DFT results

Task: estimate the PBE0 result for K5Sr2As3 [I4/mmm].
Answer: calculated min. direct gap 1.381 eV

Q: What does PBE give for BP$_{2}$Sb [P3m1] (remark: without LO-TO splitting)?
A: The highest phonon wavenumber at q = 0 (without LO–TO splitting) is 623 cm⁻¹.

Task: estimate the PET-OMat-S (machine-learned potential) result for Ge$_{2}$Pd$_{3}$Pt$_{2}$V$_{3}$ [P3m1] (remark: without LO-TO splitting).
Answer: highest phonon wavenumber at q = 0 (without LO–TO splitting) 270 cm⁻¹

Q: What does PBEsol give for MoO$_{9}$W$_{2}$ [P$\bar{3}$m1] ((0001)-plane biaxial strain: +0.75%)?
A: The lattice constant a is 5.409 angstrom, the cell parameter along the c axis is 6.514 angstrom, the theoretical density is 6.112 g/cc, the mean NN distance is 1.900 angstrom, the shortest Mo–neighbor distance in the first coordination shell is 1.897 angstrom and the distance from Mo to its farthest first-shell neighbor is 1.897 angstrom.

Q: What does r2SCAN give for RuCoSi2 [P21]?
A: The maximum atom-resolved spin moment is 0.986 μB.

Task: estimate the PBE result for BaCaTi2O6 [P4mm] (+2% uniaxial strain along [110]) (remark: doubtful).
Answer: conduction-band effective mass 0.68 m₀

Q: What does PBEsol give for GeIn$_{4}$O$_{8}$ [C2/m]?
A: The volume is 13.3 Å3/atom.

Task: estimate the LDA result for hcp Li [P63/mmc].
Answer: DOS near E$_{F}$ (about ±0.2 eV) 0.498 states/eV per atom and average Fermi velocity 7.709 10⁵ m/s

Task: estimate the MACE-MPA-0+D3(BJ) (machine-learned potential) result for LaO$_{3}$Sc [P$\bar{3}$m1] (remark: without LO-TO splitting).
Answer: highest phonon wavenumber at q = 0 (without LO–TO splitting) 613 cm⁻¹

Q: What does PBE give for BaIn$_{3}$NaP$_{4}$ [P$\bar{4}$3m]?
A: The E$_{form}$ is -0.25 eV per atom.

Q: What does GFN1-xTB (tight binding) give for Ti2SnMoS8 [C2/m] (+5.4% shear strain between [010] and [100])?
A: The calculated band gap is 0.00 eV.

Task: estimate the PET-OMat-S (machine-learned potential) result for C$_{3}$Mo$_{2}$Ta [P$\bar{6}$m2] (-1.6% [0001] uniaxial strain).
Answer: ΔE vs. the undeformed cell 5.741 meV per atom and stress along the uniaxial loading direction (positive for tension) -10.84 GPa

Q: What does LDA give for ordered Mg$_{0.75}$Zn$_{0.25}$F$_{2}$ [Pmmm]?
A: The E$_{form}$ is -3.36 eV per atom.

Task: estimate the LDA result for Ta2Nb3C5 [R-3m] (+0.5% biaxial strain in the (0001) plane).
Answer: DOS near E$_{F}$ (about ±0.2 eV) 0.377 states/eV per atom

Q: What does PBEsol give for O$_{6}$PbTa$_{2}$ [Pnma] (-0.8% [001] uniaxial strain)?
A: The distance from Pb to its farthest first-shell neighbor is 2.713 angstrom and the average strain perpendicular to the loading direction is 0.268 %.

Q: What does SevenNet-0 (machine-learned potential) give for PbSeTe$_{2}$Zn$_{2}$ [Cm]?
A: The E$_{form}$ is -0.45 eV per atom.

Q: What does GLLB-SC give for N$_{4}$PbSi$_{2}$ [Pm] (pressurized to 10 GPa)?
A: The conduction-band effective mass is 0.40 m₀.

Task: estimate the PBEsol result for Ba$_{2}$NbO$_{6}$Ti [P4/mmm] (pressurized to 5 GPa).
Answer: volume 12.7 Å3/atom

Task: estimate the MACE-MPA-0 (machine-learned potential) result for BaHf$_{2}$O$_{6}$Sn [Pmm2] ((001)-plane biaxial strain: -0.8%).
Answer: volume 14.7 Å3/atom

Task: estimate the PBE result for Al$_{2}$Ru [P$\bar{3}$m1] (constrained to the CoAl$_{2}$ lattice).
Answer: calculated band gap 0.00 eV
Measurements on unstrained Al2Ru (Fddd) find a band gap of 0.3 eV (polycrystal, 95% dense, Arrhenius fit of resistivity above 500 K).

Task: estimate the GW (G₀W₀@LDA) result for ordered W$_{0.5}$Mo$_{0.5}$S$_{1.5}$Te$_{0.5}$ [P3m1].
Answer: calculated min. direct gap 1.617 eV

Q: What does MACE-MPA-0 (machine-learned potential) give for SiO2 [Ima2] (+2.25% biaxial strain in the (100) plane, other dimensions held) (remark: doubtful)?
A: The ΔE vs. the undeformed cell is 3.399 meV per atom and the average in-plane stress (tensile positive) is 1.383 GPa.

Q: What does PBE+D3(BJ) give for Br$_{2}$F$_{2}$Ti [Cmmm] ((010)-plane biaxial strain: -0.8%)?
A: The volume is 24.2 Å3/atom.

Q: What does vdW-DF-C09 give for ordered InSe$_{0.5}$S$_{0.5}$ [P$\bar{6}$m2]?
A: The directional harmonic mean hole mass ⟨1/m$_{h}$*⟩⁻¹ is 0.144 m₀, the VRH shear modulus G is 16.96 GPa, the Young's modulus E in the Hill approximation is 43.83 GPa and the Poisson's ratio (Voigt–Reuss–Hill average) is 0.292.

Task: estimate the r2SCAN result for Co$_{2}$LiSn [Fm$\bar{3}$m].
Answer: C$_{44}$ 103.0 GPa, Poisson's ratio (Voigt–Reuss–Hill average) 0.264, longitudinal sound velocity v$_{l}$ (polycrystalline) 5.550 km/s, polycrystalline transverse sound velocity 3.143 km/s and Debye characteristic temperature from elastic data 446.1 K

Task: estimate the PBE result for La$_{2}$Lu$_{2}$O$_{9}$Y$_{2}$ [P3m1] (remark: doubtful).
Answer: directional harmonic mean hole mass ⟨1/m$_{h}$*⟩⁻¹ 6.162 m₀

Task: estimate the LDA result for AgLi$_{2}$Sn [F$\bar{4}$3m].
Answer: volume 16.3 Å3/atom
Experimentally, it has a volume of 17.58 Å³/atom (diffraction).

Q: What does AM05 give for PbS$_{2}$Zn [R$\bar{3}$m]?
A: The E$_{form}$ is -0.42 eV per atom.

Q: What does PBE give for Al$_{2}$Ga$_{3}$InP$_{6}$ [Pm] (+1% [010] uniaxial strain)?
A: The distance from In to its farthest first-shell neighbor is 2.558 angstrom and the average strain perpendicular to the loading direction is -0.234 %.

Task: estimate the LDA result for a free-standing 2D crystal of O$_{2}$Sn.
Answer: CBM depth below vacuum 6.22 eV

Task: estimate the PBE result for ordered ScGa$_{0.5}$Al$_{0.5}$O$_{3}$ [P$\bar{6}$m2].
Answer: calculated min. direct gap 3.411 eV

Task: estimate the LDA result for Co$_{3}$GeSi$_{2}$ [Cmmm] (remark: doubtful: it includes the strain energy of another functional's geometry).
Answer: E$_{form}$ -0.39 eV per atom